{"compound": "α-LiH2N", "space_group": "I-4", "system": "-3% biaxial strain in the (110) plane", "method": "r2SCAN", "lattice constant c [Å]": 9.964, "density [g/cm³]": 1.271, "mean distance to the nearest neighbour [Å]": 1.276, "shortest distance from H to its first shell of neighbours [Å]": 1.017, "longest distance from H to its first shell of neighbours [Å]": 1.020, "strain normal to the (110) plane [%]": 1.920, "lab value": "unstrained LiH2N (tetragonal, I-4): a = 5.034, c = 10.256 Å, density 1.178 g/cm³"}
{"compound": "hexagonal CuPb3Zr5", "space_group": "P63/mcm", "system": "+0.5% (10-10) biaxial strain", "method": "PBE", "lattice constant c [Å]": 5.985, "density [g/cm³]": 9.459, "mean distance to the nearest neighbour [Å]": 2.870, "shortest distance from Pb to its first shell of neighbours [Å]": 2.990, "longest distance from Pb to its first shell of neighbours [Å]": 3.730, "strain normal to the (10-10) plane [%]": -0.315}
{"compound": "WMoSb2", "space_group": "P-6m2", "system": "-0.8% biaxial strain in the (10-10) plane", "method": "PBE", "lattice constant c [Å]": 7.197, "density [g/cm³]": 10.92, "mean distance to the nearest neighbour [Å]": 2.734, "shortest distance from Sb to its first shell of neighbours [Å]": 2.732, "longest distance from Sb to its first shell of neighbours [Å]": 2.744, "strain normal to the (10-10) plane [%]": 0.934}
{"compound": "wurtzite GaN", "space_group": "P63mc", "system": "+1.6% biaxial strain in the (10-10) plane", "method": "PBE", "lattice constant c [Å]": 5.328, "density [g/cm³]": 5.776, "mean distance to the nearest neighbour [Å]": 1.973, "shortest distance from Ga to its first shell of neighbours [Å]": 1.973, "longest distance from Ga to its first shell of neighbours [Å]": 1.999, "strain normal to the (10-10) plane [%]": -0.902, "lab value": "unstrained GaN (P63mc): density 6.1 g/cm³ (298 K); unstrained GaN (wurtzite, P63mc): a = 3.19, c = 5.19 Å (300 K)"}
{"compound": "trigonal Se", "space_group": "P3221", "system": "+0.8% biaxial strain in the (10-10) plane", "method": "PBE+D3(BJ)", "lattice constant c [Å]": 5.174, "density [g/cm³]": 5.385, "shortest distance from Se to its first shell of neighbours [Å]": 2.446, "longest distance from Se to its first shell of neighbours [Å]": 2.450, "strain normal to the (10-10) plane [%]": -0.977, "lab value": "unstrained Se (grey, P3121): density 4.82 g/cm³ (293 K); unstrained Se (trigonal A8, P3121): a = 4.364, c = 4.959 Å (298 K)"}
{"compound": "tetragonal Cd2Mg3O5", "space_group": "I4/mmm", "system": "-1.2% (100) biaxial strain", "method": "PBEsol", "lattice constant c [Å]": 21.97, "density [g/cm³]": 5.699, "mean distance to the nearest neighbour [Å]": 2.146, "shortest distance from Mg to its first shell of neighbours [Å]": 2.026, "longest distance from Mg to its first shell of neighbours [Å]": 2.240, "strain normal to the (100) plane [%]": 0.943}
{"compound": "MgB2TiO6", "space_group": "R-3", "system": "+0.8% biaxial strain in the (11-20) plane", "method": "PBE", "lattice constant c [Å]": 14.89, "density [g/cm³]": 3.319, "mean distance to the nearest neighbour [Å]": 1.524, "shortest distance from O to its first shell of neighbours [Å]": 1.387, "longest distance from O to its first shell of neighbours [Å]": 1.389, "strain normal to the (11-20) plane [%]": -0.395}
{"compound": "tetragonal NbP", "space_group": "I41md", "system": "-0.75% (100) biaxial strain", "method": "PBEsol", "lattice constant c [Å]": 11.20, "density [g/cm³]": 6.676, "mean distance to the nearest neighbour [Å]": 2.509, "shortest distance from Nb to its first shell of neighbours [Å]": 2.506, "longest distance from Nb to its first shell of neighbours [Å]": 2.519, "strain normal to the (100) plane [%]": 0.644, "lab value": "unstrained NbP (I41md): a = 3.334, c = 11.373 Å (single crystal, single-crystal X-ray diffraction); unstrained NbP (tetragonal, I41md): density 6.5 g/cm³ (298 K)"}
{"compound": "tetragonal BrCl3Cs2Rb2", "space_group": "P4mm", "system": "+1.6% (100) biaxial strain", "method": "PBE", "lattice constant c [Å]": 8.462, "density [g/cm³]": 3.535, "mean distance to the nearest neighbour [Å]": 3.553, "shortest distance from Cl to its first shell of neighbours [Å]": 3.514, "longest distance from Cl to its first shell of neighbours [Å]": 4.399, "strain normal to the (100) plane [%]": -1.351}
{"compound": "tetragonal Al3As2P", "space_group": "I-4m2", "system": "+2.25% uniaxial deformation along [100]", "method": "LDA", "lattice constant c [Å]": 16.51, "density [g/cm³]": 3.309, "mean distance to the nearest neighbour [Å]": 2.410, "shortest distance from Al to its first shell of neighbours [Å]": 2.378, "longest distance from Al to its first shell of neighbours [Å]": 2.450, "mean transverse strain [%]": -0.605}
{"compound": "stannite-type Cu2MnS4Sn", "system": "+0.75% uniaxial deformation along [100]", "method": "PBE", "lattice constant c [Å]": 10.86, "density [g/cm³]": 4.296, "mean distance to the nearest neighbour [Å]": 2.350, "shortest distance from Sn to its first shell of neighbours [Å]": 2.480, "longest distance from Sn to its first shell of neighbours [Å]": 2.480, "lab value": "unstrained Cu2MnS4Sn (tetragonal, I-42m): c = 10.818 Å, density 4.343 g/cm³ (X-ray density)"}
{"compound": "Li2MnCoAs2", "space_group": "P-4m2", "system": "-1.6% uniaxial strain along [100]", "method": "PBE", "remark": "doubtful", "lattice constant c [Å]": 6.285, "density [g/cm³]": 5.146, "mean distance to the nearest neighbour [Å]": 2.494, "shortest distance from Li to its first shell of neighbours [Å]": 2.687, "longest distance from Li to its first shell of neighbours [Å]": 2.850, "mean transverse strain [%]": 0.414}
{"compound": "hexagonal AlGaO6Sc2", "space_group": "P-6m2", "system": "+0.75% (10-10) biaxial strain", "method": "PBEsol", "lattice constant c [Å]": 11.71, "density [g/cm³]": 4.362, "mean distance to the nearest neighbour [Å]": 1.944, "shortest distance from Al to its first shell of neighbours [Å]": 1.867, "longest distance from Al to its first shell of neighbours [Å]": 1.883, "strain normal to the (10-10) plane [%]": -0.697}
{"compound": "tetragonal O6Pb2TiZr", "space_group": "P4mm", "system": "-2.4% (100) biaxial strain", "method": "PBE", "lattice constant c [Å]": 8.697, "density [g/cm³]": 7.787, "mean distance to the nearest neighbour [Å]": 2.066, "shortest distance from Pb to its first shell of neighbours [Å]": 2.488, "longest distance from Pb to its first shell of neighbours [Å]": 2.554, "strain normal to the (100) plane [%]": 1.883}
{"compound": "tetragonal O6RuSnSr2", "space_group": "I4/m", "system": "+1.5% uniaxial deformation along [110]", "method": "PBEsol", "lattice constant c [Å]": 8.085, "density [g/cm³]": 6.388, "mean distance to the nearest neighbour [Å]": 2.109, "shortest distance from Sn to its first shell of neighbours [Å]": 2.045, "longest distance from Sn to its first shell of neighbours [Å]": 2.076, "mean transverse strain [%]": -0.373}
{"compound": "rhombohedral BaNi2O8P2", "space_group": "R-3", "system": "+1% (10-10) biaxial strain", "method": "PBEsol", "lattice constant c [Å]": 23.47, "density [g/cm³]": 4.775, "mean distance to the nearest neighbour [Å]": 1.724, "shortest distance from O to its first shell of neighbours [Å]": 1.527, "longest distance from O to its first shell of neighbours [Å]": 1.568, "strain normal to the (10-10) plane [%]": -0.603, "lab value": "unstrained BaNi2O8P2 (R-3): a = 4.81, c = 23.22 Å (4.2 K)"}